DFT results

With HSEsol, we obtain for La_Y in YZn2Ga2 [I4/mmm] (20% La) (remark: doubtful: differences from other cells or methods may come from unequal k-meshes, smearings or other settings) a D(E) averaged from about 0.4 eV below to about 0.4 eV above EF of 0.217 states/eV per atom.
With vdW-DF3-opt1, we obtain for a neutral C interstitial in SrMg2In9 [P4/mmm] (24-atom cell, from the pure elements) (remark: doubtful: it includes the strain energy of another functional's geometry) an energy of formation of 2.26 eV.
Calculations on the (11-20) facet of KIrS2 [R3m] (9.2 Å film) with r2SCAN-L yield an electron affinity of 2.95 eV.
Calculations on Zn_In in MgCu4In [F-43m] (1 in 4) with r2SCAN+rVV10 yield a D(E) averaged from about 0.4 eV below to about 0.4 eV above EF of 0.385 states/eV per atom.
Calculations on Sr6Co2C6P5N [Pm] with r2SCAN yield an electron effective mass m* of 1.09 m₀.
Calculations on Co_Ge in chalcopyrite CdGeP2 [I-42d] (1 in 8) with r2SCAN yield a cell parameter a of 5.743 Å, a c-axis lattice parameter of 10.73 Å, a mean dopant–neighbour distance over the 4 closest atoms of 2.175 Å and a relative change in volume per atom of -1.528 %.
With r2SCAN, we obtain for the (010) facet of RbLiCd3O4 [Cm] (5.5 Å film) (remark: doubtful: it includes the strain energy of another functional's geometry) a surface energy per unit area of 0.85 J m-2.
With r2SCAN-L, we obtain for Ag_Sn in hexagonal Ni3Sn (1 in 6) (remark: doubtful: it includes the strain energy of another functional's geometry) a ΔE_sub of 1.57 eV.
With HSE12s, we obtain for the (010) facet of Ag2SiTe3 [Cmc21] (11.4 Å film) (remark: doubtful: it includes the strain energy of another functional's geometry) a surface energy per unit area of 0.19 J m-2.
Calculations on Sn_Mg in Mg2LaPt2 [P2/m] (1 in 12) with r2SCAN yield a cell parameter a of 4.239 Å, a lattice parameter b of 4.295 Å, a c-axis lattice parameter of 5.873 Å, a mean dopant–neighbour distance over the 8 closest atoms of 2.879 Å and a relative change in volume per atom of 0.603 %.
Calculations on KRbReBr6 [F-43m] with r2SCAN (remark: not the ground state; doubtful: the cell and its end members may not have kept one structure) yield a formation energy referenced to the Fm-3m phases of Rb2ReBr6 and K2ReBr6 of 0.516 meV/atom.
Calculations on In5Ga3Se5S3 [Cm] with r2SCAN+rVV10 yield a calculated largest gap near EF of 1.024 eV and a calculated energy separation between the highest filled and lowest empty states of 1.024 eV.
Calculations on V_Ca⁰ in ordered Sr0.5Ca0.5Ga2 [F-43m] (48-atom cell) with r2SCAN yield an avg. 1NN radial relaxation around the defect (+ outward, − inward) of 0.018 Å and a largest displacement magnitude among host-lattice atoms of 0.297 Å.
With PBEsol, we obtain for V_Y⁰ in Y3CuSiSe7 [P63] (24-atom cell) (remark: doubtful: the moment doesn't fit the electron count, so bands are partly filled on this k-mesh) a net spin magnetization integrated over the cell of 0.546 Bohr magnetons and a highest spin moment of any atom of 0.138 Bohr magnetons.
With MACE-MPA-0 (machine-learned potential), we obtain for CoPt2Ni4 [P-1] an atomic volume of 12.5 Å3/atom.
Calculations on In_Y⁰ in CaYPt4In2 [P-6m2] (32-atom cell, from the pure elements) with MS1 (remark: doubtful: it includes the strain energy of another functional's geometry) yield an energy of formation of 2.50 eV.
Calculations on In_Hf (13-fold site) in Hf5Te4 [I4/m] (1 in 15) with optB88-vdW (remark: doubtful: it includes the strain energy of another functional's geometry) yield a ΔE_sub of 1.68 eV.
With r2SCAN, we obtain for ScPdSi [Pnma] a cell parameter a of 6.575 Å, a lattice parameter b of 4.049 Å and a c-axis lattice parameter of 7.444 Å. When it is measured, a = 6.558, b = 4.07, c = 7.416 Å (orthorhombic TiNiSi type, 300 K, powder X-ray diffraction, on the paper's own axes).
Calculations on the (110) surface of Ti2MoPd [Fm-3m] (8.8 Å film) with EV93 yield a D(E) averaged from about 0.2 eV below to about 0.2 eV above EF of 0.812 states/eV per atom.
With HSE06, we obtain for the (11-20) facet of Li2TiN2 [P-3m1] (7.6 Å film) a calculated lowest direct band-gap energy E_dir of 2.107 eV.
With PBEsol, we obtain for CaPtAl [P-62m] an elastic tensor component C33 of 145.6 GPa, an elastic tensor component C44 of 47.50 GPa, a polycrystalline Poisson's ratio ν (Hill average) of 0.340, an aggregate compressional wave velocity VP of 4.294 km s⁻¹, an aggregate shear-wave velocity VS of 2.115 km s⁻¹ and a Debye temperature from elastic wave velocities of 263.6 K.
Calculations on Co_Cu in FeCu2Al4 [I4/mmm] (25% Co) with r2SCAN+rVV10 yield a D(E) averaged from about 0.4 eV below to about 0.4 eV above EF of 0.312 states/eV per atom, a spin polarization around the Fermi energy of -20.11 %, a net spin magnetization integrated over the cell of 4.139 Bohr magnetons and a highest spin moment of any atom of 1.743 Bohr magnetons.
With r2SCAN+D3(BJ), we obtain for B substituting for C (site 4 of 8) in Ta4MoSi3C8 [P3m1] (1 in 24) a D(E) averaged from about 0.4 eV below to about 0.4 eV above EF of 0.387 states/eV per atom.
With r2SCAN+D3(BJ), we obtain for a 2D slab of IrSnS4 [C2/m] (2 layers) an average nearest-neighbour interatomic distance of 2.385 Å, a z_max − z_min of the atomic positions of 8.184 Å and an average spacing between neighboring layers of 5.426 Å.